Measurements on PuSb (Fm-3m) find an ordered moment of 0.75 μB (single crystal, for Pu, neutron diffraction). PuSb [Pm-3m] was studied in r2SCAN, where its density of states within about 0.2 eV of the Fermi level equals 2.473 states/eV per atom, its mean Fermi velocity equals 1.516 10⁵ m/s, its spin polarisation near the Fermi level equals 57.33 % and its largest spin moment on one atom equals 5.402 μB.
Within AM05, intermetallic MnCo₂Ga₃ [P4/mmm, no. 123] (same cell size and shape as MnCo₂Al₃) is found to have a density of states within about 0.2 eV of the Fermi level of 0.571 states/eV per atom, a spin polarisation near the Fermi level of -6.08 % and a largest spin moment on one atom of 2.119 μB.
Within PBEsol, Mn2Co4Pd [R3m] is found to have a density of states within about 0.2 eV of the Fermi level of 1.239 states/eV per atom, a spin polarisation near the Fermi level of -32.21 % and a largest spin moment on one atom of 1.705 μB.
Within HSE06, the lanthanum copper oxide LaCuO₃ [R-3c, no. 167] is found to have a density of states within about 0.2 eV of the Fermi level of 0.159 states/eV per atom.
the zirconium nickel gallium antimonide Zr₂Ni₄GaSb [P-3m1, no. 164] (uniaxially strained by -1% along [1-100]) was studied in HSE06, where its density of states within about 0.2 eV of the Fermi level equals 0.402 states/eV per atom, its energy relative to the unstrained cell equals 0.907 meV/atom and its uniaxial stress, positive in tension equals -2.035 GPa.
Within OFR2, the niobium nickel silicide Nb₂Ni₃Si₄ [P-3m1, no. 164] is found to have a density of states within about 0.2 eV of the Fermi level of 0.388 states/eV per atom.
Within r2SCAN, PtSnMoTe6 [P3m1] is found to have a density of states within about 0.2 eV of the Fermi level of 0.507 states/eV per atom.
Ru7Co [Fm-3m] (-0.8% biaxial strain in the (001) plane) was studied in r2SCAN, where its density of states within about 0.2 eV of the Fermi level equals 1.007 states/eV per atom, its energy relative to the unstrained cell equals 2.873 meV/atom and its mean in-plane stress, positive in tension equals -4.499 GPa.